formula  space group  system  theory  remark  result  measured
ZnAl2S4  P-42m  -  HSE  -  lowest ω_opt(Γ) (< 0 if imaginary) 116.4 1/cm  -
Cu₃PS₄  P-43m, no. 215  on the lattice of Cu3PSe4  r²SCAN  -  mean NN distance 2.274 Å; average nearest-neighbor distance at the 4-coordinate S site 2.375 Å  -
Hf₃Ge₃N₈  R-3m, no. 166  -  r²SCAN  -  electron effective mass m* 0.51 m_e  -
Sr4Te3  R-3m  +2% uniaxial strain along [11-20]  r²SCAN  -  mean atomic volume 41.9 Å^3/atom  -
calcium platinum antimonide (Ca₂Pt₃Sb)  R-3m, no. 166  -  TM  -  formation energy -0.85 eV atom⁻¹  -
SiAsS  P-1  +1.2% uniaxial strain along [100]  HSE06+D3  -  cell length a 4.459 Å; b-axis lattice constant 5.824 Å; calculated density 3.106 g/cc; mean NN distance 2.226 Å; minimum first-shell distance around As 2.389 Å; maximum first-shell bond length around arsenic 2.467 Å  -
hafnium cobalt silicide (HfCo₂Si₂)  I4/mmm, no. 139  -  GGA-PBEsol  -  ρλ product along [001] 8.123 10⁻¹⁶ Ω m²  -
BaSnZnSb2  Cmc21  at 2 GPa  r²SCAN+SOC  -  computed band gap 0.00 eV  -
LiSr₂CuBi₂ intermetallic  P-6m2, no. 187  -  PET-MAD-S 1.6 (machine-learned potential)  -  mean atomic volume 28.7 Å^3/atom  -
D1a WNi₄  -  +2% uniaxial strain along [100]  HSE  -  mean atomic volume 11.4 Å^3/atom  unstrained WNi4 (I4/m): volume 11.67 Å³/atom (diffraction)
AgHSe  Aem2, no. 39  -  HSE06+D3(BJ)  doubtful: it relaxed to a cell whose proportions differ from the given one's by over 8%; without LO-TO splitting  highest-frequency Γ mode without LO–TO splitting 2365 1/cm  -
ordered MgTe₀.₂₅Se₀.₇₅  Pm-3m, no. 221  -2% biaxial strain in the (111) plane  GGA-PBEsol  -  computed Eg^dir 1.109 eV  -